DFT results

## Mo2W2GeSi7 (P4mm, no. 99), (001)-plane biaxial strain: -2.4%
DFT-r2SCAN results
strain normal to the (001) plane: 0.978 %

## BiSc2InN4 (P4/mmm)
SevenNet-0 (machine-learned potential) results
formation energy: -0.58 eV/atom

## TiTaSe4 (P-3m1, no. 164)
PBE+D3(BJ) results
volume: 21.2 Å³/atom

## Ti2CaSrO6 (Fm-3m, no. 225)
MACE-MPA-0 (machine-learned potential) results
formation energy: -3.26 eV/atom

## GaAlLa2Se6 (P4/mmm, no. 123)
MACE-MPA-0 (machine-learned potential) results
lowest optical phonon at the zone centre (negative if imaginary): -89.07 cm⁻¹

## NbZrSrBaO6 (F-43m, no. 216), (110)-plane biaxial strain: +0.8%
PET-OMat-S (machine-learned potential) results
volume: 14.6 Å³/atom

## cubic BaF2
PBE0@PBE results
calculated smallest direct gap: 9.759 eV
lab value: smallest direct gap 11.0 eV (far-UV reflectance)

## SnHf2SiO8 (I-4m2, no. 119)
SevenNet-l3i5+D3(BJ) (machine-learned potential) results
bulk modulus: 202 GPa